HSE06 predicts that NaCdP (space group Pnma, #62) has a theoretical minimum direct band gap of 0.86 eV, a volumetric mass density of 4.39 g/cm^3 and a signed distance to the hull of all other phases (positive above) of -88 meV per atom. HSEsol predicts that LaOBr (space group P213) has a theoretical minimum direct band gap of 5.95 eV and a volumetric mass density of 5.91 g/cm^3. When LaOBr (P4/nmm) is measured, the band gap is 5.35 eV (powder, diffuse reflectance). When LaOBr (PbFCl type, P4/nmm) is measured, the density is 6.11 g/cm³ (X-ray density from lattice constants, X-ray diffraction). HSE06 predicts that Sr2SbI (space group R-3m, #166) has a theoretical minimum direct band gap of 2.05 eV. HSEsol gives RbCdP (space group P63/mmc, #194) a theoretical minimum direct band gap of 0.93 eV, a volumetric mass density of 4.34 g/cm^3 and a signed distance to the hull of all other phases (positive above) of 16 meV per atom. r2SCAN+rVV10 gives LiSrAlF6 (LiSAF) a theoretical minimum direct band gap of 8.35 eV. When LiSrAlF6 (P-31c) is measured, the optical gap is 10.4 eV (optical absorption edge). HSE06 gives CsHfF5 (space group P4/m, #83) a theoretical minimum direct band gap of 8.74 eV. GGA-PBE predicts that Rb2PdCl4 (space group P4/mmm) has a theoretical minimum direct band gap of 1.62 eV. HSE06 gives SnBr2 (space group Pnma) a theoretical minimum direct band gap of 3.21 eV. As measured, it has a band gap of 3.4 eV. r2SCAN+U predicts that RbMnF5 (space group P4/mmm) has a theoretical minimum direct band gap of 2.28 eV. HSE06 predicts that LaBi2O4Cl (space group P4/mmm, #123) has a theoretical minimum direct band gap of 2.76 eV. When LaBi2O4Cl (P21/c) is measured, the band gap is 2.79 eV (powder, optical absorption edge). r2SCAN+U+rVV10 predicts that CsVO2 (space group I-42d, #122) has a theoretical minimum direct band gap of 0.33 eV. HSE06 gives beta-ZrNCl a theoretical minimum direct band gap of 3.15 eV, a volumetric mass density of 4.10 g/cm^3 and a signed distance to the hull of all other phases (positive above) of -184 meV per atom. In experiments on ZrNCl (R-3m), the smallest direct gap is 3.4 eV (at an unstated temperature, by optical absorption). HSE06 predicts that rock-salt LiI has a theoretical minimum direct band gap of 5.30 eV, a volumetric mass density of 4.11 g/cm^3 and a signed distance to the hull of all other phases (positive above) of 38 meV per atom. In the lab, it shows a band gap of 6.1 eV (rock salt, mostly low-temperature values) and a density of 4.06 g/cm³ (activated scintillator). HSE06+D3 gives Sn3PS4Cl3 (space group R3) a theoretical minimum direct band gap of 3.42 eV, a volumetric mass density of 3.30 g/cm^3 and a signed distance to the hull of all other phases (positive above) of 101 meV per atom. HSE06 predicts that Mg3CdTe4 (space group P-43m) has a theoretical minimum direct band gap of 2.76 eV. When Mg3CdTe4 (alloy, F-43m) is measured, the band gap is 2.8 eV (film). GGA-PBE gives Gd4N2Se3 (space group C2/m, #12) a theoretical minimum direct band gap of 1.38 eV. r2SCAN+U predicts that stibivanite (VSb2O5) (space group C2/c) has a theoretical minimum direct band gap of 1.39 eV. HSE06 predicts that Rb2PdI3Cl (space group Amm2) has a theoretical minimum direct band gap of 1.99 eV. r²SCAN predicts that CsAlF4 (space group P-62m, #189) has a theoretical minimum direct band gap of 8.11 eV. HSE06 predicts that SrAgSF (space group P4/nmm, #129) has a theoretical minimum direct band gap of 2.32 eV. r²SCAN gives SrP2O6 (space group Cc, #9) a theoretical minimum direct band gap of 6.18 eV. HSE06 gives Cs3Au3SbAs (space group R-3m, #166) a theoretical minimum direct band gap of 1.88 eV. r²SCAN predicts that YbVO4 (space group I41/a, #88) has a theoretical minimum direct band gap of 0.80 eV. Measurements on YbVO4 (I41/amd) find a band gap of 3.79 eV (optical absorption). HSE06 gives PbGeMo2S6 (space group Pc, #7) a theoretical minimum direct band gap of 1.32 eV.